Calculated properties

PBEsol run on FeB-type titanium monosilicide (Pnma), under biaxial strain of -0.5% in the (001) plane finished: density of states within about 0.2 eV of the Fermi level = 0.299 states/eV per atom, energy relative to the unstrained cell = 0.802 meV/atom, mean in-plane stress, positive in tension = -1.730 GPa
AK13 run on CuPt-ordered In₀.₅Al₀.₅P, at 1 gigapascals finished: calculated band gap = 2.48 eV [lab value: In0.5Al0.5P (alloy, F-43m): smallest direct gap 2.69 eV (film, 5 K)]
SG4 run on CaLa2ZrO6 (R3) (remark: doubtful) finished: hole mass (harmonic mean over directions) = 2.352 m_e
PET-OMAD-S (machine-learned potential) run on SrAuCuSi2 (I-4m2) finished: elastic constant C44 = 62.20 GPa, Poisson's ratio (Hill average) = 0.260, longitudinal speed of sound in a polycrystal = 4.643 km/s, transverse speed of sound in a polycrystal = 2.643 km/s, elastic Debye temperature = 333.1 K
r2SCAN run on SrSeO4 (I41/amd) finished: lattice constant a = 7.501 Å, lattice constant c = 6.613 Å, density = 4.117 g/cm³, mean distance to the nearest neighbour = 1.793 Å [lab value: SrSeO4 (P21/c): density 4.25 g/cm³]
HSE06 run on Cu₂Ni (I4/mmm), -2.4% axial strain in the [110] direction (remark: without LO-TO splitting) finished: top optical phonon = 244 cm⁻¹
r2SCAN-L run on Cu₃HfSe₄ (P4̄3m) finished: volume = 23.3 Å³ per atom
vdW-DF-cx run on 4H-copper (P6₃/mmc) (remark: doubtful) finished: mean Fermi velocity = 10.08 10⁵ m/s
PBEsol run on Lu₂CS (P6₃/mmc), with the lattice vectors of Sc₂CS finished: density of states within about 0.2 eV of the Fermi level = 0.122 states/eV per atom
PET-MAD-S 1.6 (machine-learned potential) run on Zr₆CN₅ (P3̄1m) finished: energy of formation = -1.80 eV per atom
r2SCAN run on bismuth antimonate (Cmc2₁) finished: hole mass (harmonic mean over directions) = 1.827 m_e
HSE06+D3(BJ) run on Hf₂PS₂ (R3̄m) finished: lowest optical phonon at the zone centre (negative if imaginary) = 83.51 cm⁻¹
PBEsol run on ordered In₀.₂Al₀.₈P₀.₂As₀.₈ (R3m) finished: energy of formation = -0.39 eV per atom
r2SCAN run on RuLaBa₂O₆ (P1̄) (remark: not the ground state) finished: volume = 15.7 Å³ per atom [lab value: volume 15.59 Å³/atom (diffraction)]
SevenNet-l3i5 (machine-learned potential) run on ordered Cd₀.₅Zn₀.₅GeSb₂ (I4̄) (remark: without LO-TO splitting) finished: top optical phonon = 187 cm⁻¹
r2SCAN run on Ru₂Mn₂YLaP₄ (C222) finished: mean distance from Y to its 22 nearest neighbours = 3.351 Å
PET-OMAD-S (machine-learned potential) run on Sn₃PbTe₃Se (Amm2) (remark: without LO-TO splitting) finished: top optical phonon = 129 cm⁻¹
r2SCAN+SOC run on MgHgSe2 (P-4m2), +3.6% biaxial strain in the (001) plane, other dimensions held finished: energy relative to the unstrained cell = 22.38 meV/atom, mean in-plane stress, positive in tension = 3.366 GPa
r2SCAN run on AgCuLa₄Mg₆ (Fmm2) finished: energy of formation = -0.10 eV per atom
HSE06 run on CuKSe (P6̄m2) finished: lattice constant a = 4.188 Å, lattice constant c = 4.881 Å, density = 4.068 g/cm³, mean distance to the nearest neighbour = 2.757 Å
MACE-MPA-0 (machine-learned potential) run on rhombohedral BiFeO3 (R3c) (remark: without LO-TO splitting) finished: top optical phonon = 557 cm⁻¹ [lab value: highest zone-centre phonon 598.84 cm⁻¹ (R3c, E mode, highest Raman-active mode)]
MACE-MPA-0 (machine-learned potential) run on BiInY₆O₂ (Fm3̄m) finished: volume = 22.2 Å³ per atom
HSE06 run on ordered In₀.₂₅Ga₀.₇₅As₀.₂₅Sb₀.₇₅ (Pm) finished: calculated band gap = 0.00 eV
r2SCAN+SOC run on Hf2SnN MAX phase (P63/mmc) finished: energy of formation = -1.09 eV per atom